{"compound": "orthorhombic Cr2B", "system": "(001)-plane biaxial strain: +1.2%", "method": "PBEsol", "calculated bandgap energy [eV]": 0.00, "experimental value": "unstrained Cr2B (Fddd): band gap = 0 eV (a metal, no gap)"}